Lattice constant a: theory against experiment

beta-Nb2C. Calculations give 5.431 Å with r2SCAN meta-GGA and 5.378 Å with DFT (PBEsol). In the lab it is 5.417 Å (hexagonal).

Cu3Au-type HfRh3. Calculations give 3.904 Å with PBE0, 3.904 Å with HSE06 hybrid DFT, 3.893 Å with DFT (PBEsol), 4.046 Å with vdW-DF2 and 3.913 Å with r2SCAN meta-GGA. In the lab it is 3.911 Å (Cu3Au type).

alpha-CeIr2Si2. Calculations give 4.056 Å with DFT (PBEsol). In the lab it is 4.088 Å (diffraction).

IrSi3 (P63mc). Calculations give 4.727 Å with HSE06 hybrid DFT, 4.778 Å with DFT (PBE), 4.716 Å with PBE0, 4.715 Å with DFT-LDA and 4.745 Å with DFT (PBEsol). In the lab it is 4.35 Å (hexagonal) and 4.354 Å (hexagonal IrSi3 type, powder).

YGaI (P-3m1). Calculations give 4.155 Å with r²SCAN+D3(BJ). In the lab it is 4.179 Å (experimental cell quoted from ICSD 417149).

ScPdSn (P-62m). Calculations give 7.497 Å with r2SCAN meta-GGA. Measurements give 7.471 Å (Fe2P type).

ThCr2Si2-type LaCo2P2 (I4/mmm). Calculations give 3.727 Å with DFT (PBEsol), 3.804 Å with r2SCAN meta-GGA and 3.783 Å with DFT (PBE). Measurements give 3.814 Å (tetragonal layered ThCr2Si2-type, powder, diffraction) and 3.815 Å.

NaInS2 (R-3m). Calculations give 3.8 Å with DFT (PBEsol), 3.82 Å with r2SCAN meta-GGA and 3.85 Å with DFT (PBE). Experiment gives 3.803 Å (α-NaFeO2 type, X-ray diffraction).

Ni2CsSe2 (I4/mmm). Calculations give 4.038 Å with DFT (PBE). Measurements give 3.988 Å (powder X-ray diffraction).

YbCu2Si2 (I4/mmm). Calculations give 3.96 Å with r2SCAN meta-GGA. In the lab it is 3.923 Å (ThCr2Si2 type, powder, 300 K, X-ray diffraction).

BaVO3 (P-3m1). Calculations give 5.651 Å with r2SCAN meta-GGA. In the lab it is 5.665 Å (5-layer polytype, powder, Guinier XRD).

CaF2-type PtAl2. Calculations give 5.901 Å with r2SCAN meta-GGA, 5.896 Å with DFT (PBEsol) and 5.945 Å with DFT (PBE). In the lab it is 5.92 Å (cF12), 5.921 Å (CaF2 type) and 5.923 Å (polycrystal, XRD).